When Ni3Cu3Sn2 (Pm) is calculated with MACE-MPA-0 (machine-learned potential), the lowest optical phonon at the zone centre (negative if imaginary) is 93.16 cm⁻¹.
When SnSi3CGe3 (Pm) (+3% biaxial strain in the (001) plane) is calculated with GGA-PBEsol, the density of states within about 0.2 eV of the Fermi level is 0.163 states/eV per atom, the energy relative to the unstrained cell is 16.12 meV/atom and the mean in-plane stress, positive in tension is 4.267 GPa.
When Heusler TaRu2Al (Fm-3m) is calculated with GGA-PBE, the density is 11.51 g/cm³, the mean distance to the nearest neighbour is 2.678 Å, the lattice constant a is 6.185 Å and the mean distance from the Ta site to its 8 nearest neighbours is 2.678 Å. Measurements on it find a = 6.13 Å (powder X-ray diffraction).
When HfZr2V2N5 (R-3m) is calculated with PET-MAD-S 1.6 (machine-learned potential), the formation energy is -1.62 eV/atom.
When MoAg (P4/mmm) (+2.4% (001) biaxial strain) is calculated with GGA-PBEsol, the volume is 16.0 Å³/atom.
When Mo3TiS8 (P-6m2) is calculated with DFT-LDA, the computed band gap is 0.00 eV.
We ran GGA-PBE on Sc2AlN3 (I4/mmm) and found that its lattice constant a is 3.129 Å, its lattice constant c is 13.08 Å, its density is 4.122 g/cm³ and its mean distance to the nearest neighbour is 2.102 Å.
We ran PET-MAD-S 1.6+D3(BJ) (machine-learned potential) on ordered GaTe0.25Se0.75 (P3m1) (-2% (0001) biaxial strain) (remark: without LO-TO splitting) and found that its highest zone-center phonon frequency is 311 cm-1.
We ran PET-OMAD-S (machine-learned potential) on Sc2Cd2CP2 (P-6m2) and found that its formation energy is -0.33 eV/atom.
We ran MACE-MPA-0 (machine-learned potential) on ScNbC2 (R-3m) and found that its volume is 12.0 Å³/atom.
When TbTe2 (P4/nmm) (+2.25% biaxial strain in the (001) plane) is calculated with GGA-PBEsol, the net magnetic moment is 1.96 μB/atom.
When Ba2AgSb (Fm-3m) (-1% (110) biaxial strain) is calculated with GGA-PBE, the energy relative to the unstrained cell is 1.444 meV/atom and the mean in-plane stress, positive in tension is -0.601 GPa.
We ran GGA-PBEsol on LaNbO4 (lanthanum niobate) (P-4m2) (at the lattice parameters of YNbO4) and found that its computed smallest direct gap is 1.241 eV. When unstrained LaNbO4 (monoclinic fergusonite, C2/c) is measured, the band gap is 4.35 eV (powder, UV-vis diffuse reflectance).
When HfTiVN3 (C2/m) is calculated with GGA-PBE, the density of states within about 0.4 eV of the Fermi level is 0.508 states/eV per atom, the spin polarisation near the Fermi level is 8.71 % and the energy relative to the Imm2 order is 0.296 meV/atom.
We ran r2SCAN meta-GGA on a sheet of ZrSe2 (zirconium diselenide) (at the lattice parameters of VSe2) and found that its work function is 5.34 eV.
We ran revTPSS on PtAl4 (Ccce) and found that its volume is 17.3 Å³/atom.
When gaspéite (nickel carbonate) (+2% uniaxial deformation along [11-20]) is calculated with r2SCAN meta-GGA, the mean transverse strain is -0.611 %.
We ran GGA-PBEsol on Cd4Mg2SeS5 (P3m1) and found that its computed smallest direct gap is 0.935 eV.
When PdAuSn6Bi2 (C2) (at the lattice parameters of NiAuSn6Bi2) is calculated with GGA-PBEsol, the density of states within about 0.2 eV of the Fermi level is 0.432 states/eV per atom.
We ran GGA-PBE on beta-silicon nitride (at a pressure of 8 GPa) and found that its change in volume is -3.159 %.
When Pd2AuAg (Fm-3m) is calculated with DFT-LDA, the volume is 15.3 Å³/atom.
We ran MACE-MPA-0 (machine-learned potential) on K4SnO4 (P-1) and found that its volume is 21.2 Å³/atom. In experiments on K4SnO4 (P-1), the volume is 19.83 Å³/atom (diffraction).
When NaNS2 (Imm2) is calculated with WC, the mean electron effective mass is 1.69 m_e.
When Ga5AlP6 (C222) is calculated with GGA-PBEsol (remark: doubtful: it includes the strain energy of another functional's geometry), the formation energy is -0.46 eV/atom.
We ran SCAN on Ga4P3As (Cm) (+3% uniaxial strain along [010], other dimensions held) and found that its hole mass (harmonic mean over directions) is 0.175 m_e.
When ScPO4 (scandium phosphate) (I-4) is calculated with GGA-PBEsol, the formation energy is -2.91 eV/atom.
We ran GGA-PBEsol on RbCl (rubidium chloride) (Pm-3m) (+2.4% uniaxial deformation along [110]) and found that its density is 3.379 g/cm³, its mean distance to the nearest neighbour is 3.340 Å, its shortest distance from Cl to its first shell of neighbours is 3.340 Å, its longest distance from Cl to its first shell of neighbours is 3.420 Å and its mean transverse strain is -0.624 %. Experiment gives unstrained RbCl (cubic, Fm-3m) a density of 2.76 g/cm³ (298 K).
When ordered Zr0.2Ti0.8N (I4/m) is calculated with GGA-PBEsol, the formation energy is -1.92 eV/atom.
When Sb5AlP6 (Pm) is calculated with PET-OMat-S (machine-learned potential) (remark: without LO-TO splitting), the highest zone-center phonon frequency is 364 cm-1.
When ZrPtGe (F-43m) (at 6 GPa) is calculated with GGA-PBEsol, the lowest optical phonon at the zone centre (negative if imaginary) is 189.6 cm⁻¹ and the mean electronic relative permittivity is 16.73.
When osbornite (titanium nitride) is calculated with GGA-PBEsol, the density of states within about 0.2 eV of the Fermi level is 0.403 states/eV per atom and the mean Fermi velocity is 7.316 10⁵ m/s.
We ran GFN1-xTB (tight binding) on 4H-SiC (P63mc) (+1% uniaxial strain along [0001], other dimensions held) and found that its energy relative to the unstrained cell is 1.573 meV/atom and its uniaxial stress, positive in tension is 4.432 GPa.